Simulation summary

| Formula | Space group | Case | Functional | V/N [Å3/atom] | expt. |
|---|---|---|---|---|---|
| monoclinic ordered Mg₀.₅Cd₀.₅Se₀.₂₅Te₀.₇₅ | Cm, #8 | uniaxially strained by +0.8% along [001] | r2SCAN | 33 | - |
| In2GaN3 | Cc | - | GFN1-xTB (tight binding) | 16 | - |
| AlN | F-43m | - | CHGNet 0.3.0+D3(BJ) (machine-learned potential) | 10 | AlN (P63mc): volume 10.43 Å³/atom (diffraction) |
| orthorhombic AgSe₂NbO₇ | Cmcm, #63 | - | PBE+D3(BJ) | 14 | volume 14.10 Å³/atom (293 K, diffraction) |
| trigonal HfNb₂CN₂ | P3m1, #156 | - | r2SCAN | 11 | - |
| orthorhombic Pb₃SnS₂Se₂ | Pmmm, #47 | uniaxially strained by -1% along [100] | PBE | 28 | - |
| hexagonal InN | P6̄m2, #187 | - | PET-MAD-S 1.6 (machine-learned potential) | 13 | InN (P63mc): volume 15.39 Å³/atom (diffraction) |
| elpasolite Cs₂KScCl₆ | Fm3̄m, #225 | - | PBEsol | 32 | - |
| tetragonal Ga₂AlNAs₂ | I4̄m2, #119 | - | PBEsol+D3(BJ) | 18 | - |
| GaAlBi2 | P-4m2 | - | r²SCAN+rVV10 | 32 | - |
| Si5C4Ge | R3m | - | PET-MAD-S 1.6 (machine-learned potential) | 13 | - |
| Ruddlesden-Popper Sr₂SnO₄ | I4/mmm, #139 | - | rigid-ion Morse (force field) | 15 | - |
| T′-La₂CuO₄ | I4/mmm, #139 | at 2 gigapascals | revPBE | 15 | La2CuO4 (Cmce) at ambient pressure: volume 13.58 Å³/atom (diffraction) |
| tetragonal Pt₆GeTa | P4/mmm, #123 | at 1.5 gigapascals | PET-OMat-S (machine-learned potential) | 16 | - |
| Hf3NbFe8 | P3m1 | -0.8% uniaxial strain along [0001] | SevenNet-l3i5 (machine-learned potential) | 14 | - |
| monoclinic PdNi₃Ge₄ | Pm, #6 | uniaxially strained by -2.4% along [100] | PBE | 14 | - |